Task: estimate the GGA-PBE result for N substituting for O (next to 2 Si and 1 Zn) in ZnSiO3 (C2/m) (1 in 18).
Answer: computed widest DOS gap near the Fermi level E<sub>F</sub> 1.569 eV

Task: estimate the HSE06 result for the (100) surface of Na3VO4 (I-42m) (12.5 Å film).
Answer: valence band maximum below the vacuum level 6.46 eV

Task: estimate the GGA-PBE result for the (010) facet of monoclinic GeSi<sub>2</sub>N<sub>4</sub> (P2<sub>1</sub>/m, #11) (4.4 Å slab).
Answer: electron affinity 5.38 eV

Task: estimate the HSE06 result for SnGeO4 (Cmmm).
Answer: computed energy gap 2.80 eV

Q: What does GGA-PBEsol give for the (10-11) surface of PdIr (R-3m) (4.7 Å film)?
A: The density of electronic states g(E) within roughly 0.2 eV on either side of the Fermi level is 1.418 states/eV per atom.

Experiment gives Sb2Se2Te (R-3m) a = 4.12, c = 29.5 Å (hexagonal, single crystal, approximate, end of single-phase solid solution range).
Task: estimate the PBE+D3(BJ) result for rhombohedral Sb<sub>2</sub>Se<sub>2</sub>Te (R-3m, #166).
Answer: cell parameter a 4.109 Å and c-axis lattice parameter 28.58 Å

Q: What does GGA-PBE give for the (010) facet of m-zirconium dioxide (10.5 Å slab)?
A: The mean nearest-neighbour distance is 2.047 Å, the geometric slab thickness excluding atomic radii is 9.482 Å and the shortest interatomic distance is 1.931 Å.

Q: What does GGA-PBE give for the (100) facet of epsilon-dititanium nitride (P4<sub>2</sub>/mnm, #136) (7.4 Å slab)?
A: The WF is 3.00 eV.

Q: What does LDA give for the (11-20) surface of NaLaO2 (R-3m) (7.2 Å film)?
A: The valence band maximum below the vacuum level is 3.96 eV.

As measured, K2Se (Fm-3m) has a volume of 37.69 Å³/atom (diffraction).
Task: estimate the PET-OMat-S+D3(BJ) (machine-learned potential) result for antifluorite potassium selenide (Fm-3m, #225).
Answer: V/N 36.8 Å³/atom

Q: What does PBE+D3(BJ) give for a 2D sheet of monoclinic MoReS<sub>4</sub> (Pm, #6) (layer number N = 1)?
A: The cleavage energy E<sub>cl</sub> is 0.58 J m⁻².

Task: estimate the PET-OMat-S (machine-learned potential) result for the (001) surface of Co4Cu (Immm) (18.2 Å film).
Answer: surface energy γ 2.53 J m⁻²

When Fe (bcc, Im-3m) is measured, the mean surface energy is 2.1 J/m².
Q: What does MACE-MPA-0 (machine-learned potential) give for the (001) facet of bcc iron (Im-3m, #229) (9.9 Å slab)?
A: The surface energy γ is 2.50 J m⁻².

Q: What does r²SCAN give for a film with its surfaces parallel to the (010) planes of HfVO<sub>4</sub> (thickness ≈ 13 Å, indexed as {110} in the underlying tetragonal cell, Se substituted for the outermost O)?
A: The density of electronic states g(E) within roughly 0.2 eV on either side of the Fermi level is 0.264 states/eV per atom, the spin polarisation near the Fermi level is 89.25 % and the max. atomic spin moment m<sub>s</sub> is 1.114 μ_B.

Task: estimate the MACE-MPA-0 (machine-learned potential) result for orthorhombic aluminium niobate (AlNbO<sub>4</sub>) (Pbcn, #60).
Answer: V/N 10.5 Å³/atom

Task: estimate the PET-OMat-S (machine-learned potential) result for monoclinic ZrVNi<sub>4</sub> (C2/m, #12).
Answer: ΔE<sub>f</sub> -0.28 eV/atom

In experiments on Si0.5Ge0.5 (alloy, amorphous), the optical gap is 1.43 eV (film, hydrogenated a-Si,Ge:H, about 50 at.% Ge, magnetron sputtered, Tauc plot).
Task: estimate the LDA result for trigonal SiGe (P3m1, #156).
Answer: computed widest DOS gap near the Fermi level E<sub>F</sub> 0.219 eV and computed ε(lowest unoccupied) − ε(highest occupied) 0.219 eV

Q: What does GGA-PBEsol give for a film with its surfaces parallel to the (111) planes of calcium fluoride (CaF<sub>2</sub>) (about 9 Å thick, with chlorine in place of the outermost fluorine)?
A: The electron affinity is 2.94 eV.

Q: What does GGA-PBEsol give for the (10-10) facet of trigonal TaNbN<sub>2</sub> (P-3m1, #164) (7.5 Å slab)?
A: The computed energy gap is 0.00 eV.

Task: estimate the GGA-PBE result for Al2AsSb (Pmn21).
Answer: cell parameter a 4.232 Å, b-axis lattice constant 8.479 Å, c-axis lattice parameter 5.956 Å, calculated density 3.895 g/cm3, mean nearest-neighbour distance 2.533 Å and average distance from As to its 4 nearest neighbors 2.511 Å

Q: What does LDA give for Sb<sub>Se</sub> in tetragonal iron(II) selenide (FeSe) (P4/nmm, #129) (Sb doping level: 6.25%) (remark: doubtful)?
A: The density of electronic states g(E) within roughly 0.4 eV on either side of the Fermi level is 0.861 states/eV per atom.

Task: estimate the r2SCAN+rVV10 result for hexagonal lithium persulfide (LiS) (P6<sub>3</sub>/mmc, #194).
Answer: V/N 16.1 Å³/atom

Q: What does SevenNet-0 (machine-learned potential) give for BaSrNb6O12 (R3m)?
A: The ΔE<sub>f</sub> is -2.17 eV/atom.

Task: estimate the GGA-PBE result for neutral V<sub>N</sub> (next to 3 Ga and 1 In) in rhombohedral InGaN<sub>2</sub> (R3m, #160) (28 atoms per supercell).
Answer: average outward breathing displacement of the defect's nearest neighbours 0.065 Å and largest atomic shift in the host crystal 0.325 Å

Q: What does r2SCAN+rVV10 give for tetragonal chromium tantalate (CrTaO<sub>4</sub>) (I4<sub>1</sub>md, #109)?
A: The ΔE<sub>f</sub> is -2.88 eV/atom.

Q: What does TPSS give for neutral V<sub>Zn</sub> in orthorhombic MgZnSiO<sub>4</sub> (Imma, #74) (28 atoms per supercell)?
A: The M<sub>tot</sub> per cell is 1.984 μ_B and the max. atomic spin moment m<sub>s</sub> is 0.191 μ_B.

Q: What does GGA-PBE give for Cd<sub>In</sub> (next to 1 As and 3 P) in trigonal In<sub>2</sub>AlPAs<sub>2</sub> (P3m1, #156) (1/8 substitution)?
A: The cell parameter a is 4.195 Å, the c-axis lattice parameter is 10.37 Å, the mean distance between the dopant and its 4 nearest neighbours is 2.597 Å and the change in cell volume per atom is -0.321 %.

Q: What does r²SCAN give for orthorhombic HZO (HfZrO<sub>4</sub>) (Pmn2<sub>1</sub>, #31)?
A: The cell parameter a is 3.233 Å, the b-axis lattice constant is 9.691 Å and the c-axis lattice parameter is 4.842 Å.

When undoped SiC (6H, P63mc) is measured, the band gap is 3.0 eV (indirect).
Task: estimate the GFN1-xTB (tight binding) result for N<sub>C</sub> (site 2 of 3) in moissanite-6H (silicon carbide) (N doping level: 16.7%).
Answer: computed widest DOS gap near the Fermi level E<sub>F</sub> 1.678 eV and computed ε(lowest unoccupied) − ε(highest occupied) 0.000 eV

Q: What does MACE-MPA-0+D3(BJ) (machine-learned potential) give for the (110) surface of MgZn4O5 (I4/mmm) (6.4 Å film)?
A: The surface energy γ is 1.11 J m⁻².

Experiment gives bulk CaSi2 (3-layer polytype, R-3m) a band gap of 0 eV (metallic, no gap).
Task: estimate the LDA result for the (10-11) facet of hR3-calcium disilicide (6.5 Å slab).
Answer: computed energy gap 0.00 eV

Task: estimate the PBEsol+D3 result for the (11-20) facet of trigonal In<sub>3</sub>AlP<sub>4</sub> (P3m1, #156) (8.1 Å slab).
Answer: valence band maximum below the vacuum level 5.38 eV